1. HgInPSe (R3m), (11-20) surface, 8.4 Å film: HISS theoretical band gap 2.0 eV
2. PdSe2 (palladium diselenide) (Pa-3), (010)-oriented surface, thickness t = 6.0 Å: PBEsol theoretical band gap 0.0 eV; vs experiment: bulk PdSe2 (Pbca): band gap = 0.4 eV (powder, resistivity)
3. Nb3N2 (R-3c), (0001) surface, 10.3 Å film: HSE06 theoretical band gap 0.0 eV
4. MgAu7Al2 (I4/mmm), (110) surface, 6.4 Å film: HSE06 theoretical band gap 0.0 eV
5. Sr2Pb (Pnma): HSE06 theoretical band gap 0.2 eV
6. LaRhPdIn2 (P4/nmm), (100)-oriented surface, thickness t = 9.1 Å: PBEsol theoretical band gap 0.0 eV
7. Cs3Rb2CuSb2 (R-3m): HSE06 theoretical band gap 1.5 eV
8. Cu2ZnIn2Se2S3 (Cm): r2SCAN0 theoretical band gap 1.7 eV